Simulation summary

fluorite neptunium dioxide / DFT-r2SCAN (remark: doubtful) / polycrystalline longitudinal sound velocity 5.224 km/s / polycrystalline transverse sound velocity 2.488 km/s / elastic-constant Debye temperature T_D 351.4 K
dimorphite (tetraarsenic trisulfide) in Pnma, +0.5% biaxial strain in the (001) plane / HSE06+D3 / unit-cell edge length a 9.400 Å / unit-cell parameter b 8.196 Å / lattice constant c 10.54 Å / ρ_calc 3.239 g/cm3 / average distance from each atom to its closest neighbor 2.213 Å / smallest first-neighbour distance of sulfur 2.208 Å [measured: As4S3 (Pnma): a = 11.21, b = 9.9, c = 6.58 Å (diffraction, on the paper's own axes); unstrained As4S3 (dimorphite, Pnma): density = 3.58 g/cm³ (measured density)]